| Compound | Symmetry | System | Theory | Volume [Å³ per atom] | experimental value |
|---|---|---|---|---|---|
| orthorhombic InSc2N3 | Immm, no. 71 | - | MS0 | 11.9 | - |
| trigonal Cd3MgSeTe3 | P3m1, no. 156 | uniaxial [11-20] strain of -1.5% | HSE06 hybrid DFT | 33.1 | - |
| rhombohedral zirconium(IV) telluride (ZrTe2) | R-3m, no. 166 | - | optB88-vdW | 32.4 | - |
| rocksalt tantalum(IV) carbide | Fm-3m, no. 225 | -1.6% (110) biaxial strain | HSE03+SOC | 10.8 | unstrained TaC (Fm-3m): volume 11.04 Å³/atom (diffraction) |
| tetragonal Al4Rh3Ru | P4/mmm, no. 123 | - | MACE-MPA-0 (machine-learned potential) | 13.5 | - |
| GaIn3As4 | P-3m1 | - | HSE12s | 22.1 | - |
| hexagonal Al3NiNb2 | P63/mmc, no. 194 | - | PET-OMat-S (machine-learned potential) | 15.0 | - |
| orthorhombic PbSnCo | Ima2, no. 46 | - | DFT-LDA | 18.5 | - |
| rhombohedral Pb2TlRbCl6 | R3, no. 146 | - | DFT (PBEsol) | 33.3 | - |
| TiCo2Ga | Fm-3m | +4.5% biaxial strain in the (001) plane | DFT (PBEsol) | 12.4 | unstrained TiCo2Ga (Fm-3m): volume 12.47 Å³/atom (diffraction) |
| rhombohedral GaIn4As3Sb2 | R3m, no. 160 | - | DFT (PBEsol) | 29.6 | - |
| monoclinic HgZnMgO3 | P2/m, no. 10 | uniaxial [001] strain of -1% | r2SCAN meta-GGA | 11.9 | - |
| cubic Rh7Nb | Fm-3m, no. 225 | - | HSE06 hybrid DFT | 13.9 | - |
| orthorhombic Ge7C | Amm2, no. 38 | +1.6% (001) biaxial strain | GFN1-xTB (tight binding) | 21.8 | - |
| Os3RuSe8 | R-3 | - | DFT (PBEsol) | 17.4 | - |
| niggliite (SnPt) | - | - | PET-OMat-S (machine-learned potential) | 20.8 | volume 19.81 Å³/atom (diffraction) |
| hexagonal TaTi2B6 | P6/mmm, no. 191 | - | DFT (PBEsol) | 8.6 | - |
| monoclinic AsTe2 | C2/m, no. 12 | - | r²SCAN+D4 | 29.6 | - |
| tetragonal CuSbN2 | I-42d, no. 122 | - | HSE06 hybrid DFT | 13.4 | - |
| cubic Ga2Mg6N | Fm-3m, no. 225 | - | HSE06 hybrid DFT | 17.8 | - |
| MAX-phase AlTi2N | - | -0.5% (0001) biaxial strain | optB86b-vdW | 13.0 | - |
| GaAlIn2PAs3 | Pmm2 | - | HSE06 hybrid DFT | 24.9 | - |
| tetragonal Al3Fe2Ca | P4/mmm, no. 123 | - | r2SCAN meta-GGA | 16.3 | - |
| rocksalt burnt lime | - | external pressure of 4 GPa | SCAN+rVV10 | 13.3 | CaO (Fm-3m) at ambient pressure: volume 13.91 Å³/atom (diffraction) |